Simulation summary

Ga₃AlN₃As (Pm, no. 6), In dopant on a Ga site (In(Ga)) (site 4 of 6), 1 out of 12 by MACE-MPA-0 (machine-learned potential) -> substitution energy E_sub 0.34 eV
Zr2TiC (P-6m2), P substituting for C, 1 in 8 by r2SCAN+SOC (remark: doubtful: the average over energy may be far from the value at the Fermi level itself, and can even change the other way) -> density of states within about 0.4 eV of the Fermi energy 0.794 states/eV per atom
Co₄Pt₅Ni (P4/mmm, no. 123) by MACE-MPA-0 (machine-learned potential) (remark: without LO-TO splitting) -> highest phonon wavenumber at q = 0 (without LO–TO splitting) 224 1/cm
Zr₃Co₄Ge₄ (C2/m, no. 12), Ni dopant on a Co site (Ni(Co)), 1 out of 12 by DFT (r2SCAN) -> density of states within about 0.4 eV of the Fermi energy 0.659 states/eV per atom
CoNi₅ (Amm2, no. 38), Al dopant on a Ni site (Al(Ni)) (site 5 of 5), 1 out of 30 by DFT (r2SCAN) -> unit cell dimension a 4.027 Å, b 2.459 Å, lattice parameter c 12.85 Å, mean distance between the dopant and its 12 nearest neighbours 2.480 Å, change in average atomic volume 0.601 %
Sr₂Ag₂Zn (C2/m, no. 12) by DFT (LDA) -> density of states within about 0.4 eV of the Fermi energy 0.566 states/eV per atom
B1 BaO, P dopant on an O site (P(O)), 1 out of 16 by SevenNet-l3i5 (machine-learned potential) -> substitution energy E_sub 4.89 eV
wurtzite BeO (P63mc), Si substituting for Be, 1 in 24 by DFT (r2SCAN) -> substitution energy E_sub 7.58 eV
Zn₂GaNO₂(100) surface (Cmc2₁, no. 36), 14.4 Å slab by DFT (PBEsol) -> calculated energy band gap 1.33 eV
Cd₇S₆Se (R3m, no. 160), In dopant on a Cd site (In(Cd)) (site 1 of 7), 1 out of 21 by TASK -> calculated largest gap near EF 1.885 eV, calculated highest occupied to lowest unoccupied eigenvalue gap 0.000 eV
La₃Al₃Si(010) surface (Imm2, no. 44), 4.4 Å slab by DFT (LDA) (remark: doubtful: it includes the strain energy of another functional's geometry) -> E_surf 1.20 J m-2
VRu₂Zn (P4/mmm, no. 123) by DFT (r2SCAN) -> density of states within about 0.4 eV of the Fermi energy 0.658 states/eV per atom
ordered Cs₀.₂₅K₀.₂₅Na₀.₅MgBi (I4mm, no. 107) by PET-MAD-S 1.6+D3(BJ) (machine-learned potential) -> polycrystalline transverse sound velocity 1.500 km s⁻¹, θD from the mean sound velocity 154.4 K
Hf₃Zr₂V₃N₈ (R3m, no. 160), O dopant on a N site (O(N)) (site 5 of 8), with 4.17% oxygen by mBEEF -> density of states within about 0.4 eV of the Fermi energy 0.449 states/eV per atom, spin polarization near EF 34.37 %, largest local spin magnetic moment μ_spin 1.970 μ_B
MgO, Hf dopant on a Mg site (Hf(Mg)), 1 out of 27 by r2SCAN+D3(BJ)-ATM -> substitution energy E_sub 5.07 eV
Ta₂RuCo₂Ni₃ (Amm2, no. 38) by rev-vdW-DF2 -> magnetic moment 0.14 Bohr magnetons per atom
TaVO₅ (P4/n, no. 85) by SevenNet-0 (machine-learned potential) -> volume 13.8 Å³ per atom; vs experimental value: TaVO5 (Pnma): volume = 16.19 Å³/atom (diffraction)
RbNa₂Bi(010) surface (Pmmn, no. 59), 10.8 Å slab by vdW-DF (remark: doubtful: it includes the strain energy of another functional's geometry) -> E_surf 0.35 J m-2
ScTiO (P4/nmm, no. 129), neutral O self-interstitial (Oᵢ), 24 atoms/cell by DFT (PBEsol) -> density of states within about 0.4 eV of the Fermi energy 0.692 states/eV per atom
ordered BiSe₁.₇₅S₀.₂₅ (Cm, no. 8) by rev-vdW-DF2 -> ΔEf -0.31 eV per atom
Ca₂RhF₈(001) surface (C2/m, no. 12), 8.5 Å slab by r2SCAN+D3(BJ) -> largest local spin magnetic moment μ_spin 0.622 μ_B
Y₃Co(100) surface (Pnma, no. 62), 3.4 Å slab by DFT (PBEsol) -> work function 2.83 eV
ZrP₂O₆F₂ (P3̄, no. 147), neutral F self-interstitial (Fᵢ), 33 atoms/cell by rev-vdW-DF2 (remark: doubtful: the moment doesn't fit the electron count, so bands are partly filled on this k-mesh) -> net magnetic moment of the simulation cell (spin only) 0.561 μ_B, largest local spin magnetic moment μ_spin 0.050 μ_B
IrCoCuAl, (110) thin film, thickness ~8 Å, Ru replacing the outermost Al atoms by DFT (PBEsol) -> work function 5.19 eV
Mn2FeAl3 (P4/mmm), (110) surface, 8.0 Å film by DFT (PBEsol) -> density of states within about 0.2 eV of the Fermi energy 0.852 states/eV per atom, spin polarization near EF -42.35 %, largest local spin magnetic moment μ_spin 2.797 μ_B
Mg₂Ti₃AlS₈ (R3̄m, no. 166), Au dopant on a Mg site (Au(Mg)), 1 out of 4 by vdW-DF-cx (remark: doubtful: it includes the strain energy of another functional's geometry) -> substitution energy E_sub 2.38 eV
La₃Cu(100) surface (Pnma, no. 62), 7.0 Å slab by BEEF-vdW (remark: doubtful: it includes the strain energy of another functional's geometry) -> E_surf 0.85 J m-2
Fe5Co7Pt2 (C2/m), neutral Fe-on-Co antisite (next to 6 Co, 7 Fe and 1 Pt), 28-atom cell by MS1 -> density of states within about 0.4 eV of the Fermi energy 0.572 states/eV per atom, spin polarization near EF -48.34 %, net magnetic moment of the simulation cell (spin only) 57.17 μ_B, largest local spin magnetic moment μ_spin 2.973 μ_B
Sr₂Rh(110) surface (Fm3̄m, no. 225), 10.2 Å slab by SCAN+rVV10 (remark: doubtful: it includes the strain energy of another functional's geometry) -> E_surf 0.71 J m-2
MgIrP (P21/c), Pt substituting for Ir, 12.5% Pt by DFT (PBEsol) -> density of states within about 0.4 eV of the Fermi energy 0.234 states/eV per atom
Ag4Cu (I4/mmm), neutral Ag vacancy (next to 8 Ag and 4 Cu), 25-atom cell by rev-vdW-DF2 -> density of states within about 0.4 eV of the Fermi energy 0.274 states/eV per atom
AuAg₄, (110) thin film, approximately 9 Å thick, {210} in cubic notation, with palladium replacing the outermost silver by DFT (PBEsol) -> work function 4.59 eV